compound; space group; functional; mean atomic volume [Å³/atom]; measured
Sr₂AgInP₂H₂; No. 115; r2SCAN; 19.5; -
lead zirconium oxide (PbZrO₃); No. 74; r2SCAN; 14.2; PbZrO3 (Pbam): volume = 14.27 Å³/atom (100 K, diffraction)